{"compound": "WAl5", "space_group": "P6_322, hexagonal", "method": "r2SCAN", "volume [Å³ per atom]": 15.1}
{"compound": "ordered MgPd5Sb0.875P0.125", "space_group": "I4/mmm, tetragonal", "method": "r2SCAN", "volume [Å³ per atom]": 16.6}
{"compound": "Ag2HfTe3", "space_group": "C2/m, monoclinic", "method": "r²SCAN+rVV10", "volume [Å³ per atom]": 27.5}
{"compound": "La4Zn2O", "space_group": "Fd-3m, cubic", "method": "r2SCAN", "volume [Å³ per atom]": 25.2}
{"compound": "MgAs4", "space_group": "P4_12_12, tetragonal", "method": "r²SCAN+rVV10", "volume [Å³ per atom]": 23.1, "measured": "volume 22.91 Å³/atom (diffraction)"}
{"compound": "Sr16V12O39", "space_group": "P-1, triclinic", "method": "r²SCAN+U", "volume [Å³ per atom]": 12.5}
{"compound": "Cs2MnS2", "space_group": "Ibam, orthorhombic", "method": "r²SCAN+rVV10", "volume [Å³ per atom]": 31.9, "measured": "volume 33.54 Å³/atom (diffraction)"}
{"compound": "1T-RhTe2", "method": "r²SCAN+rVV10", "volume [Å³ per atom]": 24.0, "measured": "RhTe2 (Pa-3): volume 22.27 Å³/atom (diffraction)"}
{"compound": "Ba4In2Te2S5", "space_group": "P4/mbm, tetragonal", "method": "r2SCAN", "volume [Å³ per atom]": 30.5}
{"compound": "Sr3Ga2O6", "space_group": "P1, triclinic", "method": "r²SCAN0", "volume [Å³ per atom]": 15.9}
{"compound": "YAu2", "space_group": "I4/mmm", "method": "r²SCAN+rVV10", "volume [Å³ per atom]": 20.5}
{"compound": "Sc4GeS3", "space_group": "I4/mmm", "method": "r²SCAN+rVV10", "volume [Å³ per atom]": 18.4}
{"compound": "Ca2ZnO3", "space_group": "C2/c, monoclinic", "method": "r2SCAN", "volume [Å³ per atom]": 13.3}
{"compound": "Pt3Au", "space_group": "R-3m, rhombohedral", "method": "r2SCAN", "volume [Å³ per atom]": 15.8}
{"compound": "LaCu6Si2", "space_group": "P4/mmm, tetragonal", "method": "r2SCAN", "volume [Å³ per atom]": 14.6}
{"compound": "GdAuZn2", "space_group": "Cmcm", "method": "r2SCAN", "volume [Å³ per atom]": 19.1}